compound; space group; system; functional; remark; result; experiment
CsLaS2; R-3m; -; DFT-PBE; -; "a 4.351 Å; c-axis length 24.20 Å; volumetric mass density 4.217 g/cm³; average distance from each atom to its closest neighbor 3.088 Å; minimum first-shell distance around La 2.930 Å; maximum first-shell bond length around lanthanum 2.930 Å"; a = 4.306, c = 24.08 Å (α-NaFeO2 type, X-ray diffraction)
O6SnSr2Ti; I4/m; +1% uniaxial strain along [001]; DFT-PBE; doubtful; hole effective mass (harmonic mean over directions) 1.808 mₑ; -
AuNi3; R-3m; +1.5% shear strain between [1-100] and [11-20]; DFT-PBEsol; -; magnetic moment per atom 0.43 Bohr magnetons per atom; unstrained Ni0.75Au0.25 (alloy, Fm-3m): saturation moment per atom 0.32 μB (quenched solid solution, from saturation magnetisation extrapolated to 0 K)
Ge2Si5C; Pm; -; DFT-PBEsol; doubtful: it includes the strain energy of another functional's geometry; enthalpy of formation 0.28 eV atom⁻¹; -
W2Mo2Se7Te; P3m1; -; GFN1-xTB (tight binding); -; compression modulus 54 GPa; -
AsIn6P5; Cm; -; GFN1-xTB (tight binding); -; "Hill-averaged shear modulus G_H 19.26 GPa; modulus of elasticity (Hill average) 51.39 GPa"; -
FeO3Sb; P4mm; -; rSCAN; not the ground state; magnetic moment per atom 1.00 Bohr magnetons per atom; -
B2C2Cd3Pb3; P-6m2; -; revPBE; -; mean density of states in a window of roughly ±0.2 eV centred on E_F 0.405 states/eV per atom; -
Sc2SeTe2; I-4m2; -; DFT (LDA); -; mean density of states in a window of roughly ±0.2 eV centred on E_F 0.247 states/eV per atom; -
Fe4O12SeTe; Cmmm; -; RPBE; -; computed band-gap energy 0.00 eV; -
AgCuO; Cmcm; -; DFT-PBE; -; computed band-gap energy 0.85 eV; -
L10 FeNi; P4/mmm; -; DFT-PBE; -; "polycrystalline P-wave velocity 6.006 km/s; polycrystalline shear wave velocity 3.242 km/s; θ_D from elastic constants 480.0 K"; FeNi (alloy, Fm-3m): Debye temperature 419 K (from elastic constants, from low-temperature single-crystal elastic constants)